crystal & symmetry & case & method & remark & largest spin moment on one atom [μB] & lab value \\
\hline
Hf$_8$S$_{11}$ClSe$_4$ & #156 & - & HSEsol & doubtful & 0.045 & - \\
filled skutterudite LaFe$_4$Sb$_{12}$ & - & - & r2SCAN & - & 0.550 & - \\
CsCrCl3 & C2/m & (010) surface, 7.1 Å film & PBEsol & not the ground state & 3.312 & - \\
Co$_2$FeSi & #225 & - & r²SCAN+rVV10 & - & 3.055 & ordered moment 2.6 μB (L2_1 full Heusler, for Fe, 300 K, XMCD at L2) \\
silver chromium diselenide & #160 & under +1% of biaxial strain in the (0001) plane & r2SCAN & - & 2.964 & unstrained AgCrSe2 (R3m): ordered moment 2.7 μB (for Cr, neutron diffraction) \\
tetragonal strontium nickel molybdate & - & - & r2SCAN & - & 1.671 & ordered moment 1.88 μB (for Ni, 20 K, neutron powder diffraction) \\
double perovskite Ba$_2$NiMoO$_6$ & #225 & - & PBEsol+U & - & 1.764 & ordered moment 2.04 μB (for Ni, by neutron diffraction, on a powder) \\
VP$_2$O$_7$ & #4 & - & r2SCAN & - & 0.810 & - \\